Calculated properties

## rubidium manganese trichloride (#221)
r2SCAN results
cell volume per atom: 25 Å^3/atom

## F8ReSn (#65)
r2SCAN results
cell volume per atom: 13 Å^3/atom

## H2Na2Ni3O10P2 (#12)
r²SCAN+U results
cell volume per atom: 10 Å^3/atom

## niobium dioxide chloride (#62)
r²SCAN+rVV10 results
cell volume per atom: 18 Å^3/atom

## BiO7P2Rb (#1)
r2SCAN results
cell volume per atom: 16 Å^3/atom

## LiSrGaAs2 (I-4m2)
r2SCAN results
cell volume per atom: 22 Å^3/atom

## orthorhombic barium metasilicate
r²SCAN+rVV10 results
cell volume per atom: 16 Å^3/atom

## Cl3I3O7S2 (#1)
PBE+D3 results
cell volume per atom: 24 Å^3/atom

## Al2F9K3 (#160)
r2SCAN results
cell volume per atom: 14 Å^3/atom

## gamma-silver sulfide iodide
r2SCAN results
cell volume per atom: 24 Å^3/atom
lab value: volume 23.27 Å³/atom (diffraction)

## Y2CoCH2 (#71)
r2SCAN results
cell volume per atom: 13 Å^3/atom

## Ac3Ge4Pt4 (#47)
r2SCAN results
cell volume per atom: 23 Å^3/atom

## BGe3NbTa4 (#162), no spin
PBE results
cell volume per atom: 15 Å^3/atom

## B4Co6ScTa (#191)
r2SCAN results
cell volume per atom: 10 Å^3/atom

## BiCaCs (#62)
HSEsol results
cell volume per atom: 40 Å^3/atom

## strontium zinc oxysulfide (#186)
r2SCAN results
cell volume per atom: 19 Å^3/atom

## chromium diboride (#187)
PBE results
cell volume per atom: 8 Å^3/atom
lab value: CrB2 (P6/mmm): volume 7.82 Å³/atom (diffraction)

## iron(III) vanadate (#62)
r²SCAN+U results
cell volume per atom: 12 Å^3/atom
lab value: FeVO4 (Cmcm): volume 11.86 Å³/atom (diffraction)

## Co2GeMg4O8 (#129)
r²SCAN+U results
cell volume per atom: 10 Å^3/atom

## CaCuH3 (#221)
r2SCAN results
cell volume per atom: 9 Å^3/atom

## NH4HPCl3 (P21)
r²SCAN+D4 results
cell volume per atom: 16 Å^3/atom

## RbNa2NbO4 (I-42m)
r2SCAN results
cell volume per atom: 17 Å^3/atom

## AuCs2LiS2 (#66)
r²SCAN+rVV10 results
cell volume per atom: 29 Å^3/atom

## Zr2TiI6 (P21/m)
r²SCAN+rVV10 results
cell volume per atom: 32 Å^3/atom

## BiLaS3 (#62)
HSE06+D3 results
cell volume per atom: 24 Å^3/atom

## NbBe4Al (Cmmm)
r2SCAN results
cell volume per atom: 11 Å^3/atom

## ferrous orthophosphate (#14)
HSE06 results
cell volume per atom: 13 Å^3/atom
lab value: volume 11.52 Å³/atom (60 K, diffraction)

## indium manganite (#62)
PBE results
cell volume per atom: 11 Å^3/atom

## F12Li5Mn3 (#2)
r2SCAN results
cell volume per atom: 10 Å^3/atom

## Bi2Hf5S13 (#10)
r²SCAN+rVV10 results
cell volume per atom: 24 Å^3/atom

## dolomite-type B2O6SnSr
r²SCAN+U results
cell volume per atom: 12 Å^3/atom
lab value: volume 11.82 Å³/atom (diffraction)

## Cu2SiSrTe4 (#121)
HSEsol results
cell volume per atom: 28 Å^3/atom